Computed values

| formula | symmetry | method | bulk modulus [GPa] | measured |
|---|---|---|---|---|
| BiSb3Se2Te4 | #160 | MACE-MPA-0+D3(BJ) (machine-learned potential) | 32 | - |
| chalcopyrite zinc silicon diphosphide | - | PBE | 90 | bulk modulus 97.5 GPa (powder) |
| InGa4PAs4 | #8 | MACE-MPA-0 (machine-learned potential) | 63 | - |
| BiSbSe3 | #160 | SevenNet-l3i5+D3(BJ) (machine-learned potential) | 39 | - |
| Cu2InAlO4 | #10 | SevenNet-l3i5 (machine-learned potential) | 150 | - |
| YInScAlO6 | R3 | MACE-MPA-0 (machine-learned potential) | 155 | - |
| ordered Ge1.5Si1.5N4 | #5 | MACE-MPA-0 (machine-learned potential) | 210 | - |
| CoAuIn2Al2 | R-3m | PBE | 73 | - |
| TiNiGeSi | Pmn21 | MACE-MPA-0 (machine-learned potential) | 151 | - |
| GaSc2SbSeTe5 | Pm | SevenNet-0 (machine-learned potential) | 9 | - |
| Rb2FCl | #127 | SevenNet-0 (machine-learned potential) | 15 | - |
| Ta3Nb3As5P | #8 | PET-OMat-S (machine-learned potential) | 173 | - |